First-principles data

DFT-r2SCAN predicts that Ga3 Sn1 Sr4 in Pmm2 has a volume of 32 Å³/atom.
DFT-r2SCAN predicts that Al1 Fe1 Zn2 in I4/mmm has a volume of 13 Å³/atom.
r2SCAN+rVV10 predicts that TiNb2Te6 in C2/m has a volume of 27 Å³/atom.
r2SCAN+rVV10 predicts that Cr2 Na3 Sb1 Te6 in C2/m has a volume of 28 Å³/atom.
r2SCAN+rVV10 predicts that Y7Cu3Te12 in P1 has a volume of 31 Å³/atom.
DFT-r2SCAN predicts that Al1 Ba1 Sn1 in Pnma has a volume of 32 Å³/atom.
r2SCAN+U gives Fe1 Ge1 La2 O6 in P$\bar{1}$ a volume of 12 Å³/atom.
DFT-r2SCAN gives In1 Zn5 in P4/mmm a volume of 16 Å³/atom.
DFT-r2SCAN predicts that Pd9 V1 Zn2 in P4/mmm has a volume of 14 Å³/atom.
DFT-r2SCAN predicts that Nb1 Ru3 Sc2 in Cmmm has a volume of 16 Å³/atom.
DFT-r2SCAN gives Ba2 Bi1 O11 P1 V2 in P2$_{1}$/c a volume of 15 Å³/atom.
r2SCAN+rVV10 gives Ba2RhInN in P4/mmm a volume of 26 Å³/atom.
r2SCAN+rVV10 gives C14H18Cl2CrN2 in P-1 a volume of 10 Å³/atom. Experimentally, it has a volume of 10.42 Å³/atom (203 K, diffraction).
DFT-r2SCAN predicts that ordered Cu$_{2}$Cd$_{0.5}$Zn$_{0.5}$SnS$_{4}$ in P$\bar{4}$2m has a volume of 21 Å³/atom.
DFT-r2SCAN predicts that Mo1 O9 Te2 Th1 in C2/c has a volume of 15 Å³/atom. In the lab, Mo1 O9 Te2 Th1 (C2/c) shows a volume of 14.87 Å³/atom (293 K, diffraction).
DFT-r2SCAN predicts that Hf1 Pd9 Sb2 in P4/mmm has a volume of 16 Å³/atom.
DFT-r2SCAN gives spinel MgTi$_{2}$S$_{4}$ a volume of 20 Å³/atom.
r2SCAN+U predicts that HgCo(CO3)2 in R-3 has a volume of 11 Å³/atom.
DFT-r2SCAN predicts that Ac1 F6 K2 Rb1 in C2/m has a volume of 23 Å³/atom.
DFT-r2SCAN predicts that ordered YAuGe$_{0.5}$Si$_{0.5}$ in P$\bar{6}$m2 has a volume of 21 Å³/atom.
r2SCAN+rVV10 predicts that Br2 In1 Na1 in Fd$\bar{3}$m has a volume of 31 Å³/atom.
DFT-r2SCAN predicts that Ca1 Ga4 O8 Pb1 in Imm2 has a volume of 14 Å³/atom.
r2SCAN+rVV10 predicts that Cd2 S4 Si1 in I$\bar{4}$2m has a volume of 24 Å³/atom.
r2SCAN+rVV10 gives Ba6 Bi1 I3 P2 in C2/m a volume of 42 Å³/atom.